First-principles data

Formula; Symmetry; Case; Functional; Remark; Highest Γ-point phonon frequency [cm-1]; experiment
inverse perovskite InNTi3; -; uniaxial [001] strain of +4.5%, laterally clamped; MACE-MPA-0 (machine-learned potential); without LO-TO splitting; 353; -
trigonal LiSe2Zr; P-3m1; uniaxial [0001] strain of +1.5%, laterally clamped; DFT (PBEsol); without LO-TO splitting; 312; -
CdI2-type silicon disulfide; -; uniaxially strained by -0.5% along [11-20]; PET-OMat-S+D3(BJ) (machine-learned potential); without LO-TO splitting; 576; unstrained SiS2 (bulk chain structure of edge-sharing tetrahedra, Ibam): highest zone-centre phonon 630 cm⁻¹ (Raman)
monoclinic scandium dioxide (ScO2); C2/m; uniaxially strained by -1.5% along [100]; HSE06 hybrid DFT; without LO-TO splitting; 1049; -
Pd5Zn; P-62m; -; PET-MAD-S 1.6 (machine-learned potential); without LO-TO splitting; 219; -
D022 niobium trialuminide; I4/mmm; biaxially strained by -0.8% in the (110) plane; r2SCAN meta-GGA; without LO-TO splitting; 380; -
rhombohedral As7BIn6; R3m; -; DFT (PBEsol); without LO-TO splitting; 605; -
Cu2CdSiS2Te2; C2; +2% uniaxial strain along [001]; r2SCAN meta-GGA; without LO-TO splitting; 461; -
orthorhombic AlLu2Si2; Immm; -; r2SCAN meta-GGA; without LO-TO splitting; 394; -
orthorhombic CGe4SiSn2; Fmm2; uniaxially strained by +2.4% along [001]; DFT (PBEsol); without LO-TO splitting; 542; -
tetragonal CaGeZn; P4/nmm; -; DFT (PBEsol); without LO-TO splitting; 209; -
orthorhombic magnesium selenate (MgSeO4); Cmcm; -; r2SCAN meta-GGA; without LO-TO splitting; 970; -
orthorhombic AlCaGaS4; Cmcm; -; PET-MAD-S 1.6 (machine-learned potential); without LO-TO splitting; 462; -
orthorhombic GeSi3Ta2; Amm2; -; DFT (PBEsol); without LO-TO splitting; 339; -
hexagonal AuCoS2; P63/mmc; -; HSE06 hybrid DFT; without LO-TO splitting; 460; -
trigonal Pt3S4Se2; P3m1; -; rVV10; without LO-TO splitting; 312; -
tetragonal hafnium silicate (HfSiO4); I41/amd; biaxially strained by +3% in the (001) plane; DFT (PBEsol); without LO-TO splitting; 972; unstrained HfSiO4 (I41/amd): highest zone-centre phonon 1022 cm⁻¹ (powder, Raman spectroscopy)
monoclinic As2BrCClSr2; Cm; uniaxial [010] strain of -1.5%, laterally clamped; r2SCAN meta-GGA; without LO-TO splitting; 1123; -
tetragonal CeIrSi3; I4mm; constrained to the LuIrSi3 lattice; r2SCAN meta-GGA; without LO-TO splitting; 434; -
monoclinic In2O7Ti2; C2/m; biaxially strained by -1% in the (001) plane; DFT (PBEsol); without LO-TO splitting; 876; -
monoclinic Si3Sr2Zn; Cm; -; PET-OMat-S (machine-learned potential); without LO-TO splitting; 319; -
monoclinic arsenic selenide (As2Se3); C2/m; uniaxially strained by +3% along [100]; PET-OMat-S+D3(BJ) (machine-learned potential); without LO-TO splitting; 246; -
triclinic AlCdGaS2SeTe; P1; constrained to the MgGaAlSeS2Te lattice; DFT (PBEsol); without LO-TO splitting; 433; -
triclinic Br3CdCl3RbSb; P1; -; r2SCAN meta-GGA; without LO-TO splitting; 228; -
orthorhombic SnTi2; Cmmm; -; r2SCAN meta-GGA; without LO-TO splitting; 279; -
orthorhombic BGaInP3; Imm2; -; DFT (PBEsol); without LO-TO splitting; 625; -
NaLiSrSiO4; I-4; -; r2SCAN meta-GGA; without LO-TO splitting; 876; -
orthorhombic KTO (KTaO3); Cmmm; -; r2SCAN meta-GGA; without LO-TO splitting; 818; KTaO3 (phase not stated): highest zone-centre phonon 837 cm⁻¹ (12 K, LO4 mode, infrared)
tetragonal BeLiP; P4/nmm; uniaxially strained by -0.75% along [001]; DFT (PBEsol); without LO-TO splitting; 628; -
YCo2Si2; I4/mmm; -; PET-OMat-S (machine-learned potential); without LO-TO splitting; 414; -
Pd5Ag3; Cmmm; -; r2SCAN meta-GGA; without LO-TO splitting; 201; -
monoclinic AgAu2Zn; C2/m; -; SevenNet-0 (machine-learned potential); "doubtful: it relaxed to a cell whose proportions differ from the given one's by over 8%; without LO-TO splitting"; 143; -